Calculated properties

[r2SCAN] Ac₂PdAs₂ in R3m: formation energy = -1.52 eV/atom
[PBE] L12 LaSn₃: formation energy = -0.57 eV/atom; vs expt.: formation enthalpy -243 kJ/mol (give or take 0.021, by direct calorimetry)
[r2SCAN] Ra₂PdAu in P2₁/m, spin-unpolarized: formation energy = -0.60 eV/atom
[r2SCAN] Ca4GeN4 in P-43n: formation energy = -0.94 eV/atom
[PBE] C14 CeOs₂: formation energy = -0.22 eV/atom
[r2SCAN] NdFeSi in P4/nmm: formation energy = -0.49 eV/atom
[r2SCAN+rVV10] PbThTe₃ in Pnma: formation energy = -1.04 eV/atom
[r2SCAN] Na₃ScF₆ in Fm-3m: formation energy = -3.40 eV/atom
[PBEsol] Tb₂NiN in P6₃/mmc: formation energy = -0.83 eV/atom
[r2SCAN] K₂Sr₂Ta₃O₁₀ in I4/mmm: formation energy = -3.03 eV/atom
[r2SCAN+rVV10] Sc2MgPo2Te2 in R-3m: formation energy = -1.09 eV/atom
[rev-vdW-DF2] Pb₇PtI₁₆ in P-1, spin-unpolarized: formation energy = -0.54 eV/atom
[r2SCAN] Ca₆Sn₂ON in Fm-3m: formation energy = -1.40 eV/atom
[r2SCAN] HoRuGa3 in Pm-3m: formation energy = -0.64 eV/atom
[r2SCAN] Tc2Al2GeSi in C2: formation energy = -0.53 eV/atom
[r2SCAN+rVV10] Hf₂Tl in P4/nmm: formation energy = 0.10 eV/atom